Calculated properties

WC run on monoclinic CoAuNa₂O₄ (Cm), ε_biax = -0.75% in the (100) plane finished: maximum site-projected spin moment = 1.522 Bohr magnetons
LDA+U run on orthorhombic CuGeO3 (Pmma), -0.5% uniaxial strain along [010] (remark: not the ground state) finished: maximum site-projected spin moment = 0.727 Bohr magnetons
LAK run on cubic TaFeSrBaO₆ (F-43m) (remark: not the ground state) finished: maximum site-projected spin moment = 4.177 Bohr magnetons
r2SCAN50 run on rhombohedral nickel stannate (NiSnO₃) (R3c) (remark: not the ground state) finished: maximum site-projected spin moment = 1.831 Bohr magnetons
r2SCAN meta-GGA run on cubic ZnMnIn₂F₆ (Fm-3m), ε_biax = +1% in the (110) plane finished: maximum site-projected spin moment = 4.432 Bohr magnetons, energy difference ΔE with respect to the unstrained lattice = 0.865 meV/atom, mean biaxial stress (tension positive) = 0.953 GPa
revTPSS run on Cs2NaFeCl6 double perovskite (Fm-3m), +1.5% shear strain between [001] and [110] finished: maximum site-projected spin moment = 1.136 Bohr magnetons; vs expt.: unstrained Cs2NaFeCl6 (Fm-3m): ordered moment = 3.4 μB (for Fe, 1.5 K, neutron powder diffraction)
TASK run on Li3RhO4 (Cmmm), -2% biaxial strain in the (010) plane finished: maximum site-projected spin moment = 1.054 Bohr magnetons
HISS run on CoV2S6 (C2/m), on the lattice of MnV2S6 finished: maximum site-projected spin moment = 1.074 Bohr magnetons
r2SCAN+rVV10 run on hexagonal VMoTe₄ (P-6m2) finished: maximum site-projected spin moment = 1.252 Bohr magnetons
r2SCAN meta-GGA run on trigonal RuPbTeO₆ (P312), at 2.5 GPa finished: maximum site-projected spin moment = 1.260 Bohr magnetons
r2SCAN meta-GGA run on orthorhombic V₂Rb₂Br₅Cl (Amm2) (remark: not the ground state) finished: maximum site-projected spin moment = 2.618 Bohr magnetons
LDA+U run on tetragonal CoKO₂ (P4/nmm), biaxially strained by +2% in the (001) plane, cell otherwise fixed (remark: not the ground state) finished: maximum site-projected spin moment = 2.988 Bohr magnetons
HSE06 hybrid DFT run on triclinic Zn₂CuAs₂O₈ (P-1) finished: maximum site-projected spin moment = 0.747 Bohr magnetons
HISS run on rhombohedral LaFeO3 (R-3c) finished: maximum site-projected spin moment = 4.253 Bohr magnetons; vs expt.: LaFeO3 (orthorhombic perovskite, Pnma): ordered moment = 4.6 μB (for Fe)
HISS run on monoclinic CrPb₂SbO₆ (C2/m) finished: maximum site-projected spin moment = 2.616 Bohr magnetons
RS-DDH run on trigonal nickel perrhenate (NiRe₂O₈) (P-3m1), ε_biax = +2% in the (0001) plane finished: maximum site-projected spin moment = 1.775 Bohr magnetons